DFT-r2SCAN run on KMnSb2 (space group P4/nmm) finished: volume = 31.1 Å³ per atom
r2SCAN+U run on TcVCsO5 (space group #11) finished: volume = 15.1 Å³ per atom
DFT-r2SCAN run on Ni2YSi2 (space group #129) finished: volume = 14.7 Å³ per atom [experiment: Ni2YSi2 (I4/mmm): volume = 14.97 Å³/atom (diffraction)]
DFT-PBE run on RbZnSb (space group P-6m2) finished: net magnetic moment = 0.00 μB per atom
r2SCAN+rVV10 run on Ba2SbBr (space group R-3m) finished: volume = 41.6 Å³ per atom
DFT-PBE run on AlLaSi (space group #109) finished: bulk modulus = 79 GPa
DFT-r2SCAN run on Pd3Sb (space group #82) finished: formation energy = -0.37 eV per atom
DFT-r2SCAN run on Pt4NiCo (space group #12) finished: net magnetic moment = 0.76 μB per atom
DFT-r2SCAN run on rubidium orthovanadate (space group #121) finished: density = 3.67 g/cm³, energy above competing phases = 64 meV/atom, cohesive energy = 4.57 eV/atom
DFT-PBEsol run on ScTiTe2 (space group P-3m1) finished: volume = 22.3 Å³ per atom
PBE0 run on beryllium metaphosphate (space group #43) finished: calculated band gap = 9.09 eV
DFT-PBE run on ZnCdTi4 (space group #123) finished: formation energy = -0.12 eV per atom
DFT-HSE06 run on sodium zinc antimonide (space group #187) finished: volume = 28.0 Å³ per atom [experiment: NaZnSb (P4/nmm): volume = 24.61 Å³/atom (diffraction)]
DFT-PBE run on Ag2GdCaGe2 (space group #156) finished: volume = 22.3 Å³ per atom
DFT-r2SCAN run on Ba2Fe6Cu3As7 (space group Imm2) finished: density = 6.34 g/cm³, energy above competing phases = 62 meV/atom, cohesive energy = 3.90 eV/atom, states at Fermi level = 0.50 per eV per atom
DFT-r2SCAN run on Be5Fe (space group #216), NM calculation finished: shear modulus = 116 GPa, Young's modulus = 279 GPa
DFT-r2SCAN run on nickel(III) phosphate (space group #15) finished: net magnetic moment = 0.17 μB per atom
r2SCAN+rVV10 run on ScSmRb2Te4 (space group #166) finished: formation energy = -1.56 eV per atom
DFT-r2SCAN run on FeTaP (space group #62) finished: shear modulus = 158 GPa, Young's modulus = 401 GPa
DFT-r2SCAN run on YSmSb (space group #139) (remark: 4f moments left out; the magnetic order is undecided) finished: largest atomic moment = 0.44 μB, magnetisation = 0.17 T, size of the spin polarisation at Fermi level = 10 %, lead of parallel spins over the best other order = 5 meV per magnetic atom
r2SCAN+rVV10 run on high-temperature trithallium lead pentabromide finished: volume = 32.2 Å³ per atom [experiment: volume = 34.10 Å³/atom (diffraction)]
DFT-r2SCAN run on WGdB3 (space group #11) finished: net magnetic moment = 0.00 μB per atom
r2SCAN+D4 run on LuMoO7I (space group #2) finished: density = 5.04 g/cm³
DFT-PBE run on GaBe2F7 (space group #4) finished: volume = 13.3 Å³ per atom
DFT-r2SCAN run on Sc2Cu4S5 (space group #36) finished: density = 4.48 g/cm³, cohesive energy = 4.62 eV/atom
r2SCAN+rVV10 run on Co2O3 (space group R-3c) finished: density = 6.59 g/cm³, energy above competing phases = -50 meV/atom, cohesive energy = 5.09 eV/atom [experiment: Co2O3 (phase not stated): density = 5.18 g/cm³ (given as specific gravity)]
GW (G0W0 from r2SCAN) run on CdTm2S4 thiospinel (remark: 4f levels left out) finished: calculated band gap = 2.79 eV [experiment: band gap = 2.4 eV (spinel)]
DFT-r2SCAN run on SrF2 (space group Pnma) finished: volume = 14.7 Å³ per atom [experiment: SrF2 (Fm-3m): volume = 15.54 Å³/atom (diffraction)]
r2SCAN+rVV10 run on MoTaS4 (space group #6) finished: volume = 18.7 Å³ per atom
DFT-HSE06 run on LaPbTlSe6 (space group #108) finished: calculated band gap = 0.76 eV
DFT-r2SCAN run on LaLi2As (space group #63) finished: net magnetic moment = 0.11 μB per atom
r2SCAN+U run on MoFe3Sr4O12 (space group #12) finished: density = 5.42 g/cm³, energy above competing phases = 60 meV/atom